cubic BaZrO3 / MACE-MPA-0 (machine-learned potential) / aggregate compressional wave velocity V_P: 6.654 km/s / transverse acoustic velocity v_T in polycrystalline form: 3.789 km/s / Debye characteristic temperature from elastic data: 503.7 K [measured: Debye temperature = 544 K (from elastic constants, ultrasonic pulse echo)]
trigonal BaSc2S3 (space group #164) / DFT (PBEsol) / lowest optical phonon frequency at Γ (imaginary shown as negative): 98.98 cm⁻¹